Compound  Space group  experiment  Method  Remark  Bulk over shear modulus  Longitudinal sound speed [km/s]  Transverse sound speed [km/s]  Mean sound speed [km/s]  Debye temperature [K]  Minimum lattice thermal conductivity [W/(m K)]
CsNaHgSe2  Cmme  -  r2SCAN+rVV10  -  1.92  2.41  1.34  1.49  139  0.28
Ni2SiO4  Pnma  longitudinal speed of sound = 7.445 km/s (olivine, single crystal, 298 K, Hill average of single-crystal constants, Brillouin scattering), transverse speed of sound = 4.049 km/s (olivine, 298 K, Hill average from measured single-crystal elastic constants, Brillouin scattering), mean speed of sound = 4.464 km/s (measured elastic constants), Debye temperature = 622.2 K (olivine, 298 K, from elastic constants, from Hill average of measured single-crystal elastic constants, Brillouin scattering)  r2SCAN+U  -  2.01  7.42  4.06  4.53  622  1.8
BaTa4O6  P4/mmm  -  DFT (r2SCAN)  metallic, and in good metals electrons carry most of the heat  1.63  6.01  3.49  3.87  490  1.3
hexagonal Cd(OH)2  -  -  r2SCAN+rVV10  -  2.10  4.26  2.30  2.57  358  1.1
CaIrPtSi2  P4/nmm  -  DFT (r2SCAN)  metallic, and in good metals electrons carry most of the heat  2.33  5.05  2.64  2.95  342  0.87
C14H12MnNO3  P-1  -  r2SCAN+rVV10  -  2.32  3.42  1.79  2.00  278  0.85
ZnAs2  P4_32_12  ZnAs2 (monoclinic, P21/c): Debye temperature = 234 K  DFT (r2SCAN)  -  1.72  4.62  2.64  2.94  306  0.68
Sr4Cu  Pm-3m  -  DFT (r2SCAN)  metallic, and in good metals electrons carry most of the heat  2.34  3.02  1.58  1.76  145  0.26
La2RuPt3Ga4  P-4m2  -  DFT (r2SCAN)  metallic, and in good metals electrons carry most of the heat  3.50  4.10  1.87  2.10  234  0.61
ordered Ba2.5Sr0.5Ga2  C2/m  -  DFT (r2SCAN)  metallic, and in good metals electrons carry most of the heat  1.29  2.27  1.40  1.55  131  0.23
BiSc5Te4  Immm  -  r2SCAN+rVV10  metallic, and in good metals electrons carry most of the heat  1.96  4.34  2.39  2.66  269  0.59
HfTi2Ni3PdAs4  Pm  -  DFT (r2SCAN)  metallic, and in good metals electrons carry most of the heat  2.23  5.30  2.81  3.14  375  0.98
La3Al11  Immm  -  DFT (r2SCAN)  metallic, and in good metals electrons carry most of the heat  1.41  5.96  3.59  3.97  429  0.96
BaHg2O2Cl2  P4/mbm  -  DFT (r2SCAN)  -  3.56  3.11  1.41  1.59  168  0.42
Nd4Ge3S12  R3c  -  DFT (r2SCAN)  -  3.73  4.11  1.83  2.06  216  0.54
Ba2Mg3Si4  C2/m  -  DFT (r2SCAN)  metallic, and in good metals electrons carry most of the heat  1.25  5.61  3.48  3.84  395  0.83
ZrTi2Ni2Pd2As4  Pm  -  DFT (r2SCAN)  metallic, and in good metals electrons carry most of the heat  2.35  5.41  2.82  3.15  371  0.96
MnAsO4  P2_1/c  -  r2SCAN+U  -  1.60  5.50  3.21  3.56  463  1.3
ScIrGaAl4  P4/mmm  -  DFT (r2SCAN)  metallic, and in good metals electrons carry most of the heat  1.58  5.98  3.50  3.88  451  1.1
C10H18CdO9  C2/c  -  r2SCAN+rVV10  -  1.99  3.77  2.07  2.30  332  1.0
Y3Rh2Ir7  R-3m  -  DFT (r2SCAN)  metallic, and in good metals electrons carry most of the heat  3.04  4.69  2.24  2.52  290  0.76
4H-SrMnO3  P63/mmc  -  r2SCAN+U  -  1.72  6.77  3.88  4.31  565  1.6
AgBSe2  C2/m  -  r2SCAN+rVV10  -  2.30  2.46  1.29  1.44  149  0.34
BaZrV2O8  P-3m1  -  DFT (r2SCAN)  -  2.36  5.38  2.80  3.13  365  0.93
C13H10ClNO  P-1  -  r2SCAN+rVV10  -  1.78  3.97  2.25  2.50  349  1.0
α-Cs3Sb2Cl9  P-3m1  -  r2SCAN+rVV10  -  1.84  2.75  1.55  1.72  161  0.32
Sc8CTe3S3  R-3m  -  DFT (r2SCAN)  metallic, and in good metals electrons carry most of the heat  1.47  5.68  3.39  3.75  400  0.89
Mg5Pd6Pt  Immm  -  DFT (r2SCAN)  metallic, and in good metals electrons carry most of the heat  2.60  4.63  2.34  2.62  313  0.83
LaThN2I  P2_1/m  -  r2SCAN+rVV10  -  3.19  3.30  1.55  1.75  176  0.41
Hf3Ni3Bi4  I-43d  -  DFT (r2SCAN)  -  2.08  3.87  2.10  2.34  257  0.61
AlVO3  P1  -  r2SCAN+U  -  1.84  8.41  4.72  5.25  719  2.1
KNaS2O7  P-1  -  DFT (r2SCAN)  -  2.11  4.12  2.22  2.48  307  0.82